Computed values

HSE06@PBE predicts that the (111) surface of K2S [Fm-3m] (12.5 Å film) has a computed smallest direct gap of 3.200 eV.
DFT-PBE predicts that Si substituting for Ga (site 2 of 4) in Ga4PAs3 [Cm] (25% Si) has a cell parameter a of 13.18 angstrom, a unit-cell edge length b of 4.150 angstrom, a cell length c of 6.859 angstrom, an average of the 4 shortest interatomic distances from the doping site of 2.428 angstrom and a change in cell volume per atom of 0.273 %.
DFT (r2SCAN) gives tetragonal ordered Sc0.75In0.25N [I4/mmm] a cell parameter a of 4.547 angstrom and a cell length c of 9.123 angstrom.
PET-MAD-S 1.6 (machine-learned potential) predicts that monoclinic Cd3MgZn4S5Se3 [Cm] has an atomic volume of 23.2 Å³/atom.
DFT (r2SCAN) gives sulfur at the antimony position (S_Sb) in tetragonal KCdSb [P4/nmm] (sublattice concentration 1/8) a computed energy gap between occupied and unoccupied states of 0.000 eV.
hybrid DFT (HSE06) gives the (010) face of monoclinic In3GaAs2Sb2 [Cm] (d_slab = 4.4 Å) an IP of 5.35 eV.
PET-OMat-S (machine-learned potential) predicts that a neutral scandium vacancy defect (Vac_Sc) in MgCu2-type ScNi2 (24-atom simulation cell, Ni-rich chemical potentials) has a ΔE_f of 0.39 eV.
When bulk PbS0.5Se0.5 (alloy, Fm-3m) is measured, the band gap is 0.33 eV (300 K). HSE06@PBE gives the (11-20) face of rhombohedral ordered PbS0.5Se0.5 [R-3m] (d_slab = 8.5 Å) a computed smallest direct gap of 1.759 eV.
As measured, NbCo2 (Fd-3m) has a = 6.773 Å (C15, 298 K). DFT-PBEsol predicts that NbCo2 [Fd-3m] has a cell parameter a of 6.638 angstrom.
MACE-MPA-0 (machine-learned potential) gives Si substituting for Sb (site 3 of 3) in In4Al2As3Sb3 [P3m1] (1 in 9) a substitution energy of 0.86 eV.
DFT-PBE gives monoclinic Pb3ZrHfSnO9 [Cm] (remark: doubtful) an electron band mass of 0.38 m_e.
Experimentally, WC (P-6m2) has a formation enthalpy of -9.67 kcal/mol (α, 298.15 K). DFT-PBE gives hexagonal WC [P-6m2] a ΔH_f of -0.22 eV per atom.